Simulation summary

Formula & Space group & System & Method & Remark & net magnetic moment μ [μB per atom] & expt. \\
\hline
MoSn2S6 & C2/m & -2.4% biaxial strain in the (001) plane & rev-vdW-DF2 & - & 0.08 & - \\
Co7Ge2Si2 & P3m1, no. 156 & - & vdW-DF2 & - & 0.23 & - \\
Fe2Co4CdSi (iron cobalt cadmium silicide) & R-3m, no. 166 & - & DFT-PBE & - & 1.26 & - \\
Ru5Co & P-6m2 & on the lattice of Ru5Ir & DFT-PBEsol & doubtful & 0.20 & - \\
intermetallic CoPd & P3m1, no. 156 & +1.5% uniaxial strain along [1-100], other dimensions held & DFT-PBEsol & - & 1.07 & unstrained CoPd (alloy, Fm-3m): saturation moment per atom 1.165 μB (magnetic induction) \\
Co3NiSiGe & Pm & - & DFT-PBE & - & 0.29 & - \\
YBaCuFeO5 & P4mm & -1.2% biaxial strain in the (001) plane & DFT-PBEsol & - & 0.48 & - \\
MgCdCu2O4 (magnesium cadmium copper oxide) & Pm, no. 6 & - & DFT-r2SCAN & - & 0.25 & - \\
RuIr2TaO8 (ruthenium iridium tantalum oxide) & Cmm2, no. 35 & - & DFT-PBE & - & 0.07 & - \\
Ge2VAsS5 & P3m1 & on the lattice of Ge2VSbS5 & rVV10 & - & 0.22 & - \\
PbFe2GeI2 & - & two-dimensional (2D) nanosheet & DFT-PBE & - & 0.91 & - \\
CrNbO4 (chromium niobium oxide) & I-4m2, no. 119 & +1% biaxial strain in the (110) plane & DFT-r2SCAN & - & 0.50 & - \\